Simulation summary

Task: estimate the rVV10 result for SmCrO3 (space group Pnma).
Answer: longitudinal velocity of sound 6.51 km s⁻¹, transverse sound speed cT 3.52 km s⁻¹ and Debye temperature 514 K

Task: estimate the r2SCAN0 result for GdB6 (space group Pm-3m).
Answer: theoretical band gap 0.0 eV

Measurements on LaCuOTe (P4/nmm) find a band gap of 2.3 eV (ZrCuSiAs type).
Q: What does HSE06 with spin-orbit coupling give for tetragonal lanthanum copper oxytelluride (LaCuOTe) (space group P4/nmm, #129) (geometry optimized with r2SCAN)?
A: The theoretical minimum direct band gap is 1.98 eV.

Experimentally, GdNi (Cmcm) has an ordered moment of 0.11 μB (orthorhombic CrB type, for Ni, 25 K, Ni L2).
Task: estimate the r2SCANh result for orthorhombic GdNi (space group Cmcm, #63).
Answer: site-resolved spin magnetic moment of Gd 7.21 μB and site-resolved spin magnetic moment of Ni 0.24 μB

Measurements on HgIn2S4 (Fd-3m) find a volume of 22.57 Å³/atom (diffraction).
Q: What does DFT-HSE06 give for mercury indium sulfide thiospinel?
A: The V/N is 23 Å3/atom.

Q: What does optB88-vdW give for monoclinic CdNa2S4Sn (space group C2, #5)?
A: The V/N is 27 Å3/atom.

Experiment gives InAs (F-43m) a longitudinal speed of sound of 4.35 km/s, a transverse speed of sound of 2.35 km/s and a Debye temperature of 248 K.
Task: estimate the SCAN result for zinc-blende InAs (space group F-43m).
Answer: longitudinal velocity of sound 4.14 km s⁻¹, transverse sound speed cT 2.26 km s⁻¹ and Debye temperature 244 K

Task: estimate the r2SCAN0 result for triclinic NaCaB5O6(OH)6·5H2O (space group P-1, #2).
Answer: ΔEf -1.8 eV atom⁻¹